* SnGe2Si3N8 in Pm, Al substituting for Si (site 2 of 3), 1 in 9: PBE lattice constant a 7.979 Å, lattice constant b 3.075 Å, lattice constant c 8.106 Å, mean distance from the doped site to its 4 nearest neighbours 1.907 Å, change in volume per atom 1.341 %
* intermetallic Y$_3$Cu$_2$ in No. 176: PBEsol lattice constant a 7.491 Å, lattice constant c 4.745 Å, density 5.671 g/cm³, mean distance to the nearest neighbour 2.759 Å, mean distance from Cu to its 2 nearest neighbours 2.614 Å
* zinc-blende SiGe in F-43m, Bi substituting for Si, 6.25% Bi: PBEsol lattice constant a 5.595 Å, mean distance from the doped site to its 4 nearest neighbours 2.700 Å, change in volume per atom 2.097 %
* Pd in Fm-3m, Ga substituting for Pd, 1 in 27: PBEsol lattice constant a 3.870 Å, mean distance from the doped site to its 12 nearest neighbours 2.715 Å, change in volume per atom -0.213 %
* GdCuAs$_2$ (gadolinium copper arsenide) in No. 129: PBE lattice constant a 3.935 Å, lattice constant c 9.946 Å, density 7.991 g/cm³, mean distance to the nearest neighbour 2.695 Å, shortest distance between two atoms 2.512 Å; vs observed: a = 3.917 Å (powder X-ray diffraction)
* TaMoC$_2$ (tantalum molybdenum carbide) in No. 187, niobium incorporated on the tantalum sublattice, substitution level 1/9: LDA lattice constant a 2.930 Å, lattice constant c 5.633 Å, mean distance from the doped site to its 6 nearest neighbours 2.243 Å, change in volume per atom -0.010 %
* indium oxide in No. 61, tin incorporated on the indium sublattice (site 1 of 2), substitution level 1/16: PBE lattice constant a 5.591 Å, lattice constant b 5.789 Å, lattice constant c 16.21 Å, mean distance from the doped site to its 6 nearest neighbours 2.132 Å, change in volume per atom 0.701 %
* type-VIII clathrate silicon: PBE lattice constant a 10.11 Å